Computed values

SevenNet-0 (machine-learned potential) run on Ag3Ni (Pm-3m) finished: bulk modulus B0 = 90 GPa
GFN1-xTB (tight binding) run on Si2Sn (P-3m1), using the GeSi2 cell parameters finished: bulk modulus B0 = 105 GPa
PBEsol run on InZn2Zr (P4/mmm) finished: bulk modulus B0 = 105 GPa
MACE-MPA-0 (machine-learned potential) run on GeO6PbZn2 (R3) finished: bulk modulus B0 = 164 GPa
PBEsol run on dhcp copper finished: bulk modulus B0 = 166 GPa; vs observed: Cu (Fm-3m): bulk modulus = 140 GPa (cold-drawn)
PET-MAD-S 1.6 (machine-learned potential) run on AlGa2P2Sb (P3m1), using the Ga2AlAs2Sb cell parameters finished: bulk modulus B0 = 49 GPa
PBE run on BaBiLi (P-62m) finished: bulk modulus B0 = 26 GPa
PBEsol run on AlCsSe2 (Fd-3m) finished: bulk modulus B0 = 31 GPa
PBEsol run on ordered Sc0.8Ga0.2N (Immm) finished: bulk modulus B0 = 213 GPa
AM05 run on cesium lithium tungstate (F-43m) finished: bulk modulus B0 = 38 GPa
MACE-MPA-0 (machine-learned potential) run on Au2Sc (P6/mmm), at a pressure of 3 GPa finished: bulk modulus B0 = 104 GPa
optB86b-vdW run on body-centered cubic niobium finished: bulk modulus B0 = 180 GPa; vs observed: bulk modulus = 170 GPa
PBEsol run on B2 AuY finished: bulk modulus B0 = 96 GPa
PBE run on ordered InAs0.5Sb0.5 (P3m1) finished: bulk modulus B0 = 41 GPa
EAM (force field) run on Al6TiW (P4/mmm) (remark: doubtful: it relaxed to a cell whose proportions differ from the given one's by over 8%) finished: bulk modulus B0 = 83 GPa
r2SCAN run on fcc aluminum finished: bulk modulus B0 = 93 GPa; vs observed: bulk modulus = 76 GPa (polycrystal, average value)
SevenNet-0 (machine-learned potential) run on B2 CuSc finished: bulk modulus B0 = 96 GPa
MACE-MPA-0 (machine-learned potential) run on HfN3TaZr (P-3m1) finished: bulk modulus B0 = 294 GPa
SevenNet-l3i5 (machine-learned potential) run on CrN5Zr4 (I4/m) finished: bulk modulus B0 = 212 GPa
PBEsol run on titanium orthosilicate (F-43m) finished: bulk modulus B0 = 117 GPa
PET-MAD-S 1.6 (machine-learned potential) run on Ge6Si5Sn (P3m1) finished: bulk modulus B0 = 73 GPa
MACE-MPA-0 (machine-learned potential) run on Ge3Ni2Pd2Si (Pm) finished: bulk modulus B0 = 120 GPa
MACE-MPA-0 (machine-learned potential) run on CrCuFeNi (P4mm) finished: bulk modulus B0 = 167 GPa
PET-OMat-S (machine-learned potential) run on Al2Ga3InN6 (Cm) finished: bulk modulus B0 = 164 GPa